compound  symmetry  system  theory  remark  result  experiment
tetragonal La₂Pt₂BiSb  P-4m2  -  PBEsol  -  V/N 26.4 Å³/atom  -
(110) rock-salt HfN surface  -  d_slab = 6.4 Å  PBE  -  nearest-neighbor distance averaged over all atoms 2.183 Å; film thickness measured between the outermost atomic centers 4.677 Å; closest atom–atom distance 2.173 Å  -
MoO₃-II  P2₁/m  H substituting for O (site 2 of 3), 1-in-24 replacement  r2SCAN+rVV10  doubtful: the moment doesn't fit the electron count, so bands are partly filled on this k-mesh  M_tot per cell 0.556 μ_B; highest spin moment of any atom 0.068 μ_B  -
(0001) rhombohedral Y₂O₃ surface  R-3c  d_slab = 10.1 Å  r2SCAN+rVV10  -  conduction band minimum below the vacuum level 0.90 eV  Y2O3 (Ia-3): electron affinity 1.84 eV
ScV2Ni2N5  Cmmm  -  MACE-MPA-0 (machine-learned potential)  -  highest Gamma-point phonon wavenumber of the calculated cell 821.0 cm⁻¹  -
trigonal MoNiP₂  P-3m1  neutral P antisite on the Mo site, +0.8% biaxial epitaxial strain on (0001) (ordered-phase indexing), 36-atom simulation cell  PBEsol  -  average nearest-neighbor outward relaxation at the defect site -0.044 Å; maximum displacement of a host atom from its unrelaxed position 0.131 Å  -
Cs2SnI6  Fm-3m  (111) surface, 7.0 Å film  revPBE+D3(BJ)  -  ionization potential 5.45 eV  Cs2SnI6 (Fm-3m): ionisation energy 5.94 eV (powder, 300 K, UPS)
(100) orthorhombic CsCNO surface  Pnma  d_slab = 11.7 Å  PBEsol  -  surface energy γ 0.10 J m-2  -
trigonal ZnSiN₂  P3m1  -  PBE+D3  doubtful: it includes the strain energy of another functional's geometry  ΔE_f -0.49 eV/atom  -
hexagonal ordered Ge₁.₅Si₁.₅N₄  P-6  neutral missing N atom (next to 3 Ge), 28-atom supercell  RPBE  -  M_tot per cell 1 μ_B; highest spin moment of any atom 0.087 μ_B  -
CsKAg2TiTe4  Pma2  -  LDA  doubtful  average electron effective mass 1.14 m₀  -
(110) cubic AlP surface  -  d_slab = 13.5 Å  HSE06  -  ionization potential 6.18 eV  -
(110) tetragonal Hf₂TiC₃ surface  I4/mmm  d_slab = 4.5 Å  r2SCAN  -  nearest-neighbor distance averaged over all atoms 2.151 Å; film thickness measured between the outermost atomic centers 2.223 Å; closest atom–atom distance 2.018 Å  -
(110) fcc Cu surface  -  d_slab = 3.8 Å  PBEsol  -  surface energy γ 1.90 J m-2  Cu (Fm-3m): mean surface energy 1.725 J/m²
monoclinic ordered YCI₀.₅Br₀.₅  Cm  sheet, 1 ML  PBE+D3(BJ)  doubtful  cleaving energy 0.26 J m-2  -
tetragonal ordered Sn₀.₅Si₀.₂₅Ge₀.₂₅C  P-4m2  neutral Si antisite on the Ge site, 32-atom supercell  PBEsol  -  average nearest-neighbor outward relaxation at the defect site -0.075 Å; maximum displacement of a host atom from its unrelaxed position 0.076 Å  -